When zircon-type yttrium phosphate is calculated with r2SCAN0, of the electrons alone, at long wavelengths, the n_max − n_min is 0.088 and the index of refraction is 1.707. As measured, it has a size of the birefringence of 0.095 (xenotime, at 589 nm) and a refractive index of 1.72. When high-temperature germanium diselenide is calculated with r2SCAN, of the electrons alone, at long wavelengths, the n_max − n_min is 0.363 and the index of refraction is 2.391. In experiments on GeSe2 (phase not stated), the refractive index is 3.32 (at 589 nm, greatest principal value). We ran r2SCAN+U, of the electrons alone, at long wavelengths on trigonal BiCoO6Te [P-31c, No. 163] and found that its n_max − n_min is 0.072 and its index of refraction is 2.348. When dolomite-type B2CaO6Sn is calculated with r2SCANh, of the electrons alone, at long wavelengths, the n_max − n_min is 0.112 and the index of refraction is 1.731. Experiment gives it a size of the birefringence of 0.118 (nordenskioldine) and a refractive index of 1.778 (at 589 nm, in the basal plane, mineral optical data). We ran r2SCAN0, of the electrons alone, at long wavelengths on monoclinic Mg(BrO3)2·H2O [P2_1/c, No. 14] and found that its n_max − n_min is 0.087 and its index of refraction is 1.541. We ran HSE06, of the electrons alone, at long wavelengths on chalcopyrite copper aluminum disulfide [I-42d, No. 122] and found that its n_max − n_min is 0.021 and its index of refraction is 2.330. Measurements on CuAlS2 (I-42d) find a refractive index of 2.4 (chalcopyrite). We ran r2SCAN, of the electrons alone, at long wavelengths on orthorhombic Ag2AsCuS4 [Pmn2_1, No. 31] and found that its n_max − n_min is 0.204 and its index of refraction is 3.067. When monoclinic Cd2Se3TeZn2 [C2, No. 5] is calculated with r2SCANh, of the electrons alone, at long wavelengths, the n_max − n_min is 0.024 and the index of refraction is 2.538. When stannite CdCu2SiTe4 is calculated with HSE06, of the electrons alone, at long wavelengths, the n_max − n_min is 0.051 and the index of refraction is 3.000. When monoclinic In3RbS5 [P2/m, No. 10] is calculated with HSE06, of the electrons alone, at long wavelengths, the n_max − n_min is 0.125 and the index of refraction is 2.313. When MgNiSiO4 [Pnma] is calculated with HSE06, on the structure from r2SCAN+U, of the electrons alone, at long wavelengths, the n_max − n_min is 0.003 and the index of refraction is 1.764. We ran r2SCANh, of the electrons alone, at long wavelengths on monoclinic BiCaLaO6Sr [P2_1, No. 4] and found that its n_max − n_min is 0.034 and its index of refraction is 1.983. We ran r2SCANh, of the electrons alone, at long wavelengths on tetragonal Ga2SiTe [I-42d, No. 122] and found that its n_max − n_min is 0.033 and its index of refraction is 3.380. When monoclinic FO2W [C2/c, No. 15] is calculated with PBEsol+U, on the structure from r2SCAN+U, of the electrons alone, at long wavelengths, the n_max − n_min is 0.930 and the index of refraction is 2.365. We ran r2SCAN, of the electrons alone, at long wavelengths on DyInO3 [P63cm] and found that its n_max − n_min is 0.028 and its index of refraction is 2.021. When monoclinic Lu2MoO6 [C2/c, No. 15] is calculated with HSE06, of the electrons alone, at long wavelengths, the n_max − n_min is 0.073 and the index of refraction is 2.038. We ran r2SCAN, of the electrons alone, at long wavelengths on monoclinic SbSe3Y [P2_1/m, No. 11] and found that its n_max − n_min is 0.615 and its index of refraction is 2.925. When monoclinic Ag4Ge2HgS7 [Cc, No. 9] is calculated with r2SCAN, of the electrons alone, at long wavelengths, the n_max − n_min is 0.139 and the index of refraction is 2.682. We ran PBE0, of the electrons alone, at long wavelengths on orthorhombic CaLu2O4 [Cmcm, No. 63] and found that its n_max − n_min is 0.081 and its index of refraction is 1.921. We ran r2SCAN, of the electrons alone, at long wavelengths on zinc silicate-II and found that its n_max − n_min is 0.021 and its index of refraction is 1.794. As measured, Zn2SiO4 (willemite) has a refractive index of 1.691 (natural mineral). As measured, Zn2SiO4 (willemite, R-3) has a size of the birefringence of 0.03 (at 589 nm). When cubic double perovskite BYNO is calculated with r2SCANh, of the electrons alone, at long wavelengths, the n_max − n_min is 0.000 and the index of refraction is 2.057. We ran HSE06, of the electrons alone, at long wavelengths on monoclinic potassium tetratitanate (K2Ti4O9) [C2/m, No. 12] and found that its n_max − n_min is 0.247 and its index of refraction is 1.938. When Mg3TeO6 [R-3] is calculated with r2SCAN, of the electrons alone, at long wavelengths, the n_max − n_min is 0.014 and the index of refraction is 1.766. We ran r2SCAN, of the electrons alone, at long wavelengths on pyrochlore yttrium zirconate and found that its n_max − n_min is 0.000 and its index of refraction is 2.090. We ran r2SCAN0, of the electrons alone, at long wavelengths on Sr2AlTaO6 [P4/mmm] and found that its n_max − n_min is 0.014 and its index of refraction is 1.948. When orthorhombic yttrium chromate(VI) (Y2Cr3O12) [Fddd, No. 70] is calculated with r2SCAN+U, of the electrons alone, at long wavelengths, the n_max − n_min is 0.110 and the index of refraction is 1.934. We ran r2SCAN0, of the electrons alone, at long wavelengths on Pb2O(SO4) [C2/m] and found that its n_max − n_min is 0.089 and its index of refraction is 1.878. Experiment gives it a refractive index of 2.007 (lanarkite, at 589 nm). When orthorhombic perovskite BTO is calculated with r2SCANh, of the electrons alone, at long wavelengths, the n_max − n_min is 0.128 and the index of refraction is 2.227. In experiments on it, the size of the birefringence is 0.115 (orthorhombic, single crystal, 273 K, n_a - n_b, orthorhombic axes, a polar) and the refractive index is 2.395 (orthorhombic, at 589 nm, least principal value). We ran HSE06, on the structure from r2SCAN+U, of the electrons alone, at long wavelengths on monoclinic Dy2O5V [P2_1/c, No. 14] and found that its n_max − n_min is 0.134 and its index of refraction is 1.994. When triclinic Ca2O10Si2TiZr [P-1, No. 2] is calculated with PBE0, of the electrons alone, at long wavelengths, the n_max − n_min is 0.127 and the index of refraction is 1.867. We ran PBE0, of the electrons alone, at long wavelengths on rhombohedral aluminum arsenite (AlAsO3) [R-3, No. 148] and found that its n_max − n_min is 0.156 and its index of refraction is 1.666. We ran r2SCAN0, of the electrons alone, at long wavelengths on Rb3YF6 [I4/mmm] and found that its n_max − n_min is 0.023 and its index of refraction is 1.345.